Simulation summary

Calculations on orthorhombic Ga₅As₃Te₃ in Pmm2, No. 25 with the study of doping limits (r²SCAN, against HSE06's band edges) yield an upper limit of the Fermi level under n-type doping, measured down from the CBM of 0.06 eV, a p-type Fermi level limit above E_v of -0.74 eV and a doping limit (lesser of n-type and p-type) of -0.74 eV.
Calculations on Ba3SrTi4O12 in I4mm with r²SCANh yield a cell volume per atom of 12.6 Å3/atom.
With r²SCAN, we obtain for L12 TiPd₃(221) in Pm3̄m, No. 221 a work function Φ of 4.48 eV.
Calculations on trigonal Ca₂VO₃ in P3̄m1, No. 164 with r²SCAN+rVV10 yield a cell volume per atom of 12.1 Å3/atom.
With r²SCAN, we obtain for triclinic Hf₈O₁₅ in P1, No. 1 (spin-unpolarized) a theoretical density of 10.07 g cm⁻³ and a cohesive energy of 7.73 eV atom⁻¹.
With PBEsol, we obtain for orthorhombic TmCoGe in Pnma, No. 62 a B_0 of 129 GPa.
With r²SCAN, we obtain for orthorhombic ZrPdSn in Pnma, No. 62 a lowest antisite pair formation energy of 2.37 eV.
With r²SCAN, we obtain for orthorhombic Er₂Rh₃Ga₅(011) in Ibam, No. 72 a surface energy of 1.47 J/m2.
Calculations on monoclinic Na₂VF₅(001) in P2₁/c, No. 14 with HSE06, as a correction to r²SCAN+rVV10 yield a HSE06-calculated ionization energy (IE) of 5.63 eV and a HSE06 electron affinity of the most stable surface of 1.88 eV.
With PBEsol, we obtain for spinel CuTi₂S₄ a theoretical density of 3.97 g cm⁻³, an E_compound − E_competing phases of -23 meV atom⁻¹ and a density of states at the Fermi energy of 0.62 per eV per atom.
Calculations on tetragonal Fe₆AlGe in P4/mmm, No. 123 (transition: Curie) with r²SCAN linear response yield a T_C^MFA (linear response) of 1776 K, a θ_CW (linear response) of 1773 K and a magnon band width W_mag (linear-response method) of 641 meV.
Calculations on hexagonal WSi₂ in P6₂22, No. 180 with r²SCAN+rVV10 yield a cell volume per atom of 13.3 Å3/atom. In the lab, WSi2 (I4/mmm) shows a volume of 13.48 Å³/atom (diffraction).
With r²SCAN+rVV10, we obtain for the (102) surface of Y2ZrPd3Al3 in Amm2 a surface energy of 1.63 J/m2.
Calculations on rhombohedral Hf₁₆C₅N₃ in R3̄m, No. 166 with r²SCAN yield a formation energy from the elements of -0.95 eV atom⁻¹.
Calculations on tetragonal CeMnSi(001) in P4/nmm, No. 129 with r²SCAN yield a surface energy of 0.81 J/m2.
With r²SCAN, we obtain for cubic FeGe₅₃ in F4̄3m, No. 216 a modulus of rigidity (G) of 48 GPa and a modulus of elasticity of 118 GPa.
With r²SCAN, we obtain for n = 2 Ruddlesden–Popper Sr₃Ti₂O₇ an elongation of the Wulff shape of 1, an ECS flatness of 1.33, a largest {hkl} Wulff area fraction of 40 %, a weighted surface energy of the Wulff shape of 0.966 J/m2, an energy of formation for a particle 5 nanometres in size of -3.288 eV atom⁻¹ and a sphericity (Wulff construction) of 0.88.
With r²SCAN, we obtain for trigonal SrAs₂O₆ in P3̄1m, No. 162 a self-trapped electron level depth of 2.08 eV, an E_ST (electron) of 0.39 eV and an E_ST (electron localised on a metal or metalloid) of 0.39 eV.
Calculations on tetragonal Sm₂Ru₅Ga₉(102) in I4/mmm, No. 139 with r²SCAN yield a work function Φ of 4.35 eV.
Calculations on orthorhombic Y₁₁Al₂₀WO₄₈ in F222, No. 22 with r²SCAN (remark: the magnetic order is undecided) yield a maximum on-site magnetic moment of 0.58 μ_B, a saturation magnetisation μ_0M_s of 0.01 T and an energetic preference for ferromagnetism over the lowest-lying alternative ordering of 0.0 meV per magnetic atom.
With the study of a defect (r²SCAN, along one configuration coordinate), we obtain for a Rh atom occupying a Ti lattice site (RhTi) in cubic Zn₂Ti₃O₈ in P4₃32, No. 212 a full width at half-maximum (FWHM) of the defect-related PL band at room temperature of 0.56 eV and a defect Huang-Rhys factor S of 10.8.
With HSE06, we obtain for orthorhombic Ca₂BiFeS₅ in Pnma, No. 62 a calculated energy gap of 1.86 eV.
Calculations on SrZn15Ge16As8P24 in P1 (no spin) with r²SCANh yield a theoretical density of 4.45 g cm⁻³.
Calculations on tetragonal MgIn₂SnN₄ in I4̄2m, No. 121 with HSE06 yield a calculated smallest direct gap of 1.31 eV and a calculated band gap including spin-orbit coupling of 1.30 eV.
With r²SCAN, we obtain for orthorhombic Y₆Ir₅(011) in Immm, No. 71 a work function Φ of 2.75 eV.
Calculations on Sr16Sc31InO64 in Cm with r²SCAN yield a net magnetic moment μ of 0.00 μB/atom.
Calculations on tetragonal Cd₂GeS₄ in I4̄2m, No. 121 with HSE06 yield a net magnetic moment μ of 0.00 μB/atom.
Calculations on La3NiSi3 in Imm2 with r²SCAN yield a modulus of rigidity (G) of 34 GPa and a modulus of elasticity of 88 GPa.
Calculations on wurtzite BeSe with r²SCAN yield an electronic dielectric permittivity ε_el (r2SCAN meta-GGA) of 5.57. When BeSe (F-43m) is measured, the electronic permittivity is 6.1.
With a search for hops corrected in HSE06 (with a learned potential, which alone relaxed some or all structures), we obtain for wolframite InTaO4 in P2/c an O vacancy migration barrier for 3D diffusion (HSE06) of 1.83 eV.
With DD-r²SCANH with spin-orbit coupling, we obtain for tetragonal CuIn₂PSe₂ in I4̄m2, No. 119 a calculated energy gap of 0.59 eV.
Calculations on C1b MnPtSn(311) with r²SCAN yield a surface energy of 1.29 J/m2.